MnIn2S2Se2 (space group C2), spins parallel by GGA-PBEsol → theoretical bandgap energy 0.64 eV
Ba3TiO5 (space group P-43m) by LDA → theoretical bandgap energy 2.15 eV
Li14Mn2O9 (space group P-3), +1% (0001) biaxial strain by GGA-PBEsol → atomic volume 9.3 Å3/atom
bismuth selenide chloride (BiSeCl) (space group P2_1/m) by rev-vdW-DF2 → ⟨dNN⟩ (Bi site, 6-fold coordination) 2.904 Å
tungsten hemiboride (W2B) (space group I4/mcm) by GGA-PBEsol → atomic volume 12.1 Å3/atom; vs experiment: volume 12.26 Å³/atom (diffraction)
PdCo2PtGe2 (space group Amm2), pressure: 1.5 GPa by r²SCAN → average DOS within approximately ±0.4 eV of the Fermi level 0.435 states/eV per atom, maximum local spin moment 1.724 μB
Ga2SbNAs2 (space group P3m1), same cell size and shape as Ga2AlNAs2 by r²SCAN (remark: doubtful: the result may have an error that comes from the set-up or the analysis) → mean radius of the first coordination shell around the antimony site 2.532 Å
CsMg4Bi3 (space group P4/mmm) by r²SCAN → formation energy per atom -0.50 eV atom⁻¹
Pt2PbSn (space group Fdd2) by MACE-MPA-0 (machine-learned potential) (remark: without LO-TO splitting) → top zone-centre optical mode 171 1/cm
HgBe7S5Se3 (space group P3m1) by WC → effective mass of electrons 0.69 m_e
C11H15AuCl2N2O2 (space group P1) by r²SCAN+D3(BJ) → atomic volume 9.9 Å3/atom; vs experiment: volume 10.55 Å³/atom (296 K, diffraction)
C6H3F3 (space group C2/c) by rVV10 → atomic volume 10.7 Å3/atom; vs experiment: volume 11.65 Å³/atom (233 K, diffraction)
Fe2Pd2Ni5 (space group C2/m), -1.5% (010) biaxial strain by r²SCAN → atomic volume 11.8 Å3/atom
L12 PuAl3 by GGA-PBEsol → mass per unit volume 7.246 g/cm3, mean NN distance 2.975 Å, a-axis length 4.207 Å, ⟨dNN⟩ (Al site, 12-fold coordination) 2.975 Å; vs experiment: density 6.862 g/cm³ (cubic, form stable above 1483 K, X-ray density), a = 4.262 Å (Cu3Au type)
Zr3AlTe (space group Cmcm) by HSE06 → theoretical bandgap energy 0.00 eV
ordered Mg0.2Cd0.8S0.6Te0.4 (space group R3m), under uniaxial strain of +3% in the [0001] direction, other dimensions fixed by r²SCAN → strain energy per atom 5.982 meV per atom, stress along the uniaxial loading direction (positive for tension) 2.396 GPa
FrCsPtH2 (space group I4mm) by HSE06 → atomic volume 27.8 Å3/atom
Sc8Ru2LiZn (space group I4/mmm) by GGA-PBEsol → average DOS within approximately ±0.4 eV of the Fermi level 1.090 states/eV per atom
tricalcium diphosphide (Ca3P2) (space group P6_3/mmc) by PET-OMat-S+D3(BJ) (machine-learned potential) → atomic volume 29.7 Å3/atom
Ca3IrO6 (space group Fm-3m) by TPSS (remark: doubtful: it includes the strain energy of another functional's geometry) → formation energy per atom -1.96 eV atom⁻¹
Ba3Mg3In2Ga (space group P-62m), +1% biaxial strain in the (11-20) plane by HSE06 → average DOS within approximately ±0.2 eV of the Fermi level 0.777 states/eV per atom, strain energy per atom 0.754 meV per atom, average in-plane stress (σxx + σyy)/2 (tensile > 0) 0.420 GPa
Cs2TlAlCl6 (space group Fm-3m) by HSE06 → a-axis length 10.85 Å, mass per unit volume 3.696 g/cm3, mean NN distance 2.714 Å, distance from chlorine to the closest atom in its first coordination shell 2.335 Å, longest Cl–X distance (X = first-shell neighbor) 2.335 Å
ZrNb3AlN5 (space group Imm2) by r²SCAN → average DOS within approximately ±0.2 eV of the Fermi level 0.404 states/eV per atom
Cr7Ga3 (space group C2/m), +4.5% uniaxial strain along [010] by GGA-PBEsol (remark: doubtful) → a-axis length 12.70 Å, unit-cell parameter b 4.189 Å, c 5.020 Å, mass per unit volume 7.463 g/cm3, mean NN distance 2.435 Å, distance from chromium to the closest atom in its first coordination shell 2.365 Å